Calculated properties

hcp Mg (+3% biaxial strain in the (0001) plane) was studied in GGA-PBEsol, where its resistivity–mean free path product in the basal plane equals 9.906 10⁻¹⁶ Ω m², its c-axis resistivity scaling figure of merit (ρ0λ) equals 9.872 10⁻¹⁶ Ω m² and its average in-plane normal stress (+ tensile, − compressive) equals 1.943 GPa. 3C-SiC (+1% biaxial strain in the (001) plane, other dimensions held) was studied in GGA-PBEsol, where its calculated band gap equals 1.2 eV. Experimentally, unstrained SiC (3C, F-43m) has a band gap of 2.23 eV (300 K). half-Heusler ZrCoAs was studied in AM05, where its lowest Γ-point phonon frequency excluding acoustic modes (imaginary reported as negative) equals 225.3 cm-1. Li3Sb (Fm-3m) was studied in GGA-PBEsol, where its average volume per atom equals 17 A^3/atom. Experiment gives it a volume of 17.75 Å³/atom (diffraction). Within GGA-PBEsol, HfSiC2 (P-4m2, no. 115) (+0.75% biaxial strain in the (001) plane) is found to have an average volume per atom of 13 A^3/atom. AlB3N4 (P-43m) was studied in PET-OMAD-S (machine-learned potential), where its aggregate compressional wave velocity VP equals 13.29 km s⁻¹, its speed of sound (shear waves, polycrystal) equals 8.144 km s⁻¹ and its Debye temperature derived from elastic moduli equals 1402 K. IrAl3 (P6_3/mmc, no. 194) was studied in GGA-PBEsol, where its average volume per atom equals 15 A^3/atom. MgAl2O4 spinel (-1.5% biaxial strain in the (001) plane) was studied in TPSS (remark: doubtful), where its hole effective mass mh* harmonically averaged over directions equals 2.227 m_e. Within GGA-PBEsol, CaGaO (P4/nmm, no. 129) (remark: without LO-TO splitting) is found to have a highest-frequency Γ mode without LO–TO splitting of 384 cm-1. Within PET-OMAD-S (machine-learned potential), ordered Zr0.5Hf0.5O2 (I4_1/a, no. 88) is found to have an average volume per atom of 11 A^3/atom. zinc-blende CdTe (F-43m) (at 3 GPa) was studied in PET-OMat-S (machine-learned potential), where its average volume per atom equals 34 A^3/atom. Experiment gives CdTe (F-43m) at ambient pressure a volume of 34.01 Å³/atom (diffraction). Within r2SCAN meta-GGA, ordered Hf0.5Zr0.5N (P-6m2, no. 187) is found to have an average volume per atom of 12 A^3/atom. Within PET-OMat-S+D3(BJ) (machine-learned potential), half-Heusler LiMgP (F-43m) is found to have a lowest Γ-point phonon frequency excluding acoustic modes (imaginary reported as negative) of 322.1 cm-1, an average κL at 300 K of 12.02 W/m-K and a Tr(κL)/3 at 300 K with zero isotopic mass variance of 12.44 W/m-K. Within GGA-PBEsol, α-quartz SiO2 (P3_121, no. 152) (+1% biaxial strain in the (0001) plane) is found to have an average volume per atom of 13 A^3/atom. Experiment gives unstrained SiO2 (P3221) a volume of 12.58 Å³/atom (298 K, diffraction). CsSnAs (P6_3mc, no. 186) was studied in GW (G0W0 from PBE) (remark: doubtful: the step to a band edge, which was taken from another method's bands, may not hold here), where its calculated Eg (direct) equals 0.402 eV. c-BP was studied in GGA-PBEsol, where its calculated band gap equals 1.1 eV. Measurements on BP (F-43m) find a band gap of 2.1 eV (indirect).